Formula & Space group & Case & Functional & Remark & Result \\
\hline
SrGd$_{2}$O$_{4}$ & Pnma, no. 62 & - & the Hubbard-I limit (on PBEsol, with multiplets scaled to measurement) & - & Hubbard-I f-ion valence 3; VB → f electron transfer energy in the Hubbard-I limit 8.0 eV \\
SrNdCuS$_{3}$ & Pnma, no. 62 & - & r2SCAN & - & modulus of rigidity (G) 38 GPa; Young's modulus 97 GPa \\
NiV$_{11}$O$_{18}$ & P1, no. 1 & - & HSE06 & - & ΔE$_{f}$ -2.66 eV per atom \\
Pb7CuGa16Te16Se16 & C2 & - & PBEsol & - & ΔE$_{f}$ -0.39 eV per atom \\
HfSnO4 & P2/c & - & r2SCAN & - & ΔE$_{f}$ -2.81 eV per atom \\
CaPtZn & Cmcm & (130) surface & r2SCAN & - & surface formation energy 0.88 J/m^2 \\
Nd3CuGe3 & C2/m & (20-1) surface & r2SCAN & on (20−1), C next to Nd, H to Ge and Nd & kinetic barrier to dissociation of surface-bound CH$_{4}$ with the r2SCAN meta-GGA 1.28 eV; r2SCAN E$_{act}$ for surface dissociation of CH$_{4}$ (gas-phase initial state) 1.123 eV; DFT-r2SCAN transition-state energy for bond cleavage in CH$_{4}$ 1.12 eV \\
DyZnSn & P6$_{3}$/mmc, no. 194 & - & r2SCAN & - & modulus of rigidity (G) 50 GPa; Young's modulus 122 GPa \\